Simulation summary

Measurements on CdIn2S4 (Fd-3m) find a volume of 22.48 Å³/atom (diffraction). At the PET-OMat-S (machine-learned potential) level, CdIn2S4 [Ama2] shows a volume of 27.2 Å³/atom.
At the MACE-MPA-0 (machine-learned potential) level, Ga2PAs [Cm] shows a volume of 22.3 Å³/atom.
At the RPBE level, PtTi [Pm-3m, cubic] (with the lattice vectors of NiTi) shows a density of states within about 0.2 eV of the Fermi level of 1.252 states/eV per atom and a mean Fermi velocity of 4.507 10⁵ m/s.
When Li2AuGe (F-43m) is measured, the volume is 14.68 Å³/atom (diffraction). At the PET-OMat-S (machine-learned potential) level, Li2AuGe [F-43m, cubic] shows a volume of 15.3 Å³/atom.
When unstrained SiO2 (quartz, P3121) is measured, the static permittivity is 4.52. At the DFT (PBEsol) level, SiO2 (silicon dioxide) [P3121, trigonal] (biaxial ε_∥ = +2.4%, (0001) plane) shows a static dielectric constant of 4.6.
At the r2SCAN meta-GGA level, SnGeSiO6 [Cc, monoclinic] shows a volume of 12.7 Å³/atom.
According to DFT (PBE), HfZrNb2O8 [P2/m, monoclinic] (+3% strain applied along the [010] axis) has a longest distance from Nb to its first shell of neighbours of 2.207 Å and a mean transverse strain of -1.089 %.
At the DFT (PBEsol) level, bcc Si [Im-3m] shows a density of states within about 0.2 eV of the Fermi level of 0.455 states/eV per atom, a mean Fermi velocity of 18.13 10⁵ m/s and an energy relative to the Pm-3m structure of 142.4 meV/atom.
Measurements on In2O3 (Ia-3) find an electronic permittivity of 3.95 and a refractive index of 2.05 (298 K, at photon energy near the band gap). At the DFT (PBEsol) level, rh-indium sesquioxide (remark: doubtful) shows a mean electronic relative permittivity of 5.103 and a long-wavelength refractive index (mean over directions) of 2.259.
According to DFT-LDA, Sb3AsSe3 [R3m, rhombohedral] (-1.2% strain applied along the [1-100] axis) (remark: doubtful) has a hole mass (harmonic mean over directions) of 0.682 m_e.
According to DFT (PBEsol), EuSrTi2O6 [I-42m, tetragonal] (biaxial ε_∥ = +1%, (100) plane) has a largest spin moment on one atom of 6.432 μB, an energy relative to the unstrained cell of 2.440 meV/atom and a mean in-plane stress, positive in tension of 3.570 GPa.
As measured, Mg2SiO4 (Pnma) has a band gap of 8.8 eV (forsterite). According to HSE06@PBE, forsterite (magnesium orthosilicate) has a calculated band gap of 6.74 eV.
According to DFT (PBEsol), Sn2SeO3 [R-3m, rhombohedral] (remark: without LO-TO splitting) has a highest zone-center phonon frequency of 532 cm-1.
At the PBE+U level, Eu3Pd3Bi4 [I-43d, cubic] shows a largest spin moment on one atom of 6.730 μB.
When K2ReCl6 (Fm-3m) is measured, the ordered moment is 2.6 μB (for Re, neutron diffraction). According to DFT (PBE), antifluorite potassium hexachlororhenate(IV) [Fm-3m, cubic] has a largest spin moment on one atom of 2.479 μB.
According to MACE-MPA-0 (machine-learned potential), HfGeO4 (hafnium germanate) [P-421m, tetragonal] has a shear modulus (Hill average) of 99.79 GPa, a Young's modulus (Hill average) of 254.2 GPa, an elastic constant C11 of 239.8 GPa, an elastic constant C12 of 153.1 GPa, an elastic constant C13 of 129.7 GPa and an elastic constant C33 of 408.2 GPa.